Calculated properties

Formula	Space group	System	Theory	Remark	Largest atomic spin magnetic moment [Bohr magnetons]	measured
(010) TiVO₄ surface	#44	7.5 Å slab	HSEsol	-	0.835	-
dicalcium manganate (Ca₂MnO₄)	-	(010)-oriented slab, film thickness ~14 Å, plane indexed on the ordered lattice, Pb replacing the outermost Ca atoms	r2SCAN	-	2.705	-
triclinic copper(II) tungstate	-	-	r2SCAN	not the ground state	0.705	ordered moment 0.67 μB (for Cu)
NaInTiF₆	#149	neutral Fᵢ defect, 27 atoms/cell	r2SCAN	doubtful	0.194	-
ErPdBi	#216	-	HSE12s	-	2.999	-
(101̄0) Fe₇Co₂ surface	#164	10.3 Å slab	PBEsol	-	2.816	-
Cs4RuO4	I4/m	(100) surface, 4.3 Å film	r2SCAN+D3(BJ)	not the ground state	1.110	-
Cs2MoF6	P-3m1	-	HSE06	-	1.280	-
CaMnCl₆	#5	-	HSE06	-	3.299	-
magnesium dicarbide (MgC₂)	#136	Ta_Mg defect, 1 out of 16	HSE06	doubtful: the result may have an error that comes from the set-up or the analysis	0.400	-
two-layer pseudowollastonite (CaSiO3)	C2/c	Ta substituting for Ca (site 2 of 2), 1 in 6	HSE06	doubtful: two programs disagree under PBEsol	1.496	-
(112̄0) YVN₂ surface	#194	7.7 Å slab	HSE06	doubtful	1.145	-
NaMg₇C₁₂	#12	near configuration	r2SCAN	-	0.076	-
FrCrN₂	#227	neutral Crᵢ defect, 32 atoms/cell	r2SCAN	doubtful	2.826	-
PtFeO₂	-	(112̄0)-oriented slab, around 8 Å in thickness, indices relative to the ordered structure's axes	HSE03	-	3.817	-
M-type LuTaO4	C2/c	Hf substituting for Lu, 1 in 4	r2SCAN	doubtful: differences from other cells or methods may come from unequal k-meshes, smearings or other settings	0.375	-